[PBEsol] TaNbN2 in P-6m2, hexagonal, -3.6% (0001) biaxial strain: DOS within ~0.2 eV of EF = 0.061 states/eV per atom, strain energy per atom = 75.82 meV per atom, average in-plane stress (tensile positive) = -33.16 GPa
[rVV10] WMo3Se4Te4 in Imm2, orthorhombic, (010) plane strained biaxially by +2.25%, remaining dimensions unchanged: computed bandgap energy = 0.6 eV
[rigid-ion Morse (force field)] cubic SrTiO3 in Pm-3m, -3% biaxial strain in the (111) plane, other dimensions held (remark: without LO-TO splitting): maximum zone-center phonon frequency (no LO-TO splitting) = 783 cm^-1 [experiment: unstrained SrTiO3 (cubic perovskite, Pm-3m): highest zone-centre phonon 546.1 cm⁻¹ (single crystal, 300 K, FTIR reflectivity)]
[PBEsol] Mn2AuZn in P4/mmm, tetragonal: formation energy from the elements = 0.1 eV/atom
[PET-OMat-S (machine-learned potential)] L12 ScAl3 in Pm-3m, +1.5% biaxial strain in the (001) plane: average volume per atom = 18 Å³ per atom
[PBEsol] MgHg2Te3 in I-4m2, tetragonal, under uniaxial strain of -2.4% in the [110] direction: average transverse strain = 1.004 %
[HSEsol] Mo4S2SeTe5 in P3m1, trigonal: computed minimum direct energy gap = 0.183 eV
[LDA] MgSiO3 in Pbcn, orthorhombic: lattice parameter a = 9.194 Å, lattice constant b = 8.621 Å, lattice parameter c = 5.276 Å, ρ_calc = 3.189 g/cc, nearest-neighbor distance averaged over all atoms = 1.688 Å, shortest Mg nearest-neighbor distance = 1.983 Å [experiment: a = 9.25, b = 8.74, c = 5.32 Å (diffraction, on the paper's own axes), density 3.1 g/cm³ (protoenstatite, 293 K)]
[LDA] HfZrS4, 2D sheet, +1% in-plane biaxial strain: IP = 6.6 eV
[HSE06+D3(BJ)-ATM] InS, sheet, +1.6% uniaxial strain in its plane, at right angles to a shortest lattice vector: conduction band minimum below the vacuum level = 4.2 eV
[WC] Au2CuSn3 in R-3c, rhombohedral, pressure: 3 GPa (remark: doubtful: the average over energy may be far from the value at the Fermi level itself, and can even change the other way): DOS within ~0.4 eV of EF = 0.339 states/eV per atom
[SevenNet-0+D3(BJ) (machine-learned potential)] Zn7S4Se3 in R3m, rhombohedral, R3m chemical order, 29% hetero-pairs: formation energy from the elements = -0.8 eV/atom
[PBE+U] MgMn4O9 in P4/n: average volume per atom = 10 Å³ per atom
[SevenNet-0 (machine-learned potential)] Ba2ZnB6O12 in R-3, rhombohedral: bulk elastic modulus = 57 GPa
[r2SCAN+D3(BJ)] SnGeSSe3 in P3m1, -0.8% biaxial strain in the (0001) plane: lattice strain perpendicular to the (0001) planes = 0.657 %
[HSE06] CdZnSeTe in R3m, rhombohedral: computed bandgap energy = 1.7 eV